DFT results

AlGa₃N₃P [P3m1, no. 156], +1.5% biaxial (0001) strain at constant perpendicular cell length; PBE; ⟨dNN⟩: 2.005 Å; shortest N nearest-neighbour distance: 1.903 Å; longest N–X distance (X = first-shell neighbor): 2.063 Å
ordered Hf₀.₂₅Zr₀.₇₅O₂ [R3̄m, no. 166]; PBE; formation energy from the elements: -3.41 eV per atom
ordered LiBiSe₁.₅S₀.₅ [Imm2, no. 44]; PET-MAD-S 1.6 (machine-learned potential); formation energy from the elements: -0.81 eV per atom
NaSn3 [Pm-3m], -1.2% uniaxial strain along [001]; r²SCAN; volume: 26.0 Å³ per atom
CoNa₂O₄Sn [C2/m, no. 12], under biaxial strain of +2% in the (001) plane; r²SCAN+rVV10 (remark: doubtful: the result may have an error that comes from the set-up or the analysis); electron band mass: 0.39 m₀
WAl5 [P6322]; PBE; lattice parameter a: 4.909 Å; unit cell dimension c: 8.890 Å; ρ: 5.705 g/cm^3; ⟨dNN⟩: 2.756 Å; vs measured: WAl5 (P63): density 5.742 g/cm³ (X-ray)
ordered Ga₀.₅Al₀.₅P [P3m1, no. 156], 38% unlike-species pairs, P3m1 ordering; PBE; lattice parameter a: 3.884 Å; unit cell dimension c: 25.55 Å; ρ: 3.157 g/cm^3; ⟨dNN⟩: 2.381 Å
ordered AlP₀.₅As₀.₅ [P3m1, no. 156], uniaxial [112̄0] strain of +1%; GFN1-xTB (tight binding); strain energy Es: 0.589 meV atom⁻¹; uniaxial stress (tension positive): 0.870 GPa
SSbSe [C2/m, no. 12]; optB88-vdW; volume: 25.8 Å³ per atom
cuprite Cu₂O, under biaxial strain of +3% in the (111) plane; rigid-ion Morse (force field); volume: 13.3 Å³ per atom; vs measured: unstrained Cu2O (Pn-3m): volume 12.96 Å³/atom (diffraction)
TaTi [R3̄m, no. 166]; PBEsol (remark: doubtful: it includes the strain energy of another functional's geometry); formation energy from the elements: 0.16 eV per atom
Sn2Si4C3Ge3 [P3m1]; LDA; volume: 16.7 Å³ per atom
InAuSb2 [P3m1], on the lattice of InGaSb2; RPBE; near-Fermi-level density of states (DOS, window half-width ≈ 0.2 eV): 0.806 states/eV per atom; average band velocity magnitude at EF: 4.465 10⁵ m/s
Ga3AlSb2As2 [P3m1]; PET-OMat-S (machine-learned potential); formation energy from the elements: -0.21 eV per atom
AlBiO₆Sc₂ [R3, no. 146]; HSE03; calculated minimum direct energy gap: 3.479 eV
MnFePtAl [F-43m]; MACE-MPA-0 (machine-learned potential); incompressibility: 182 GPa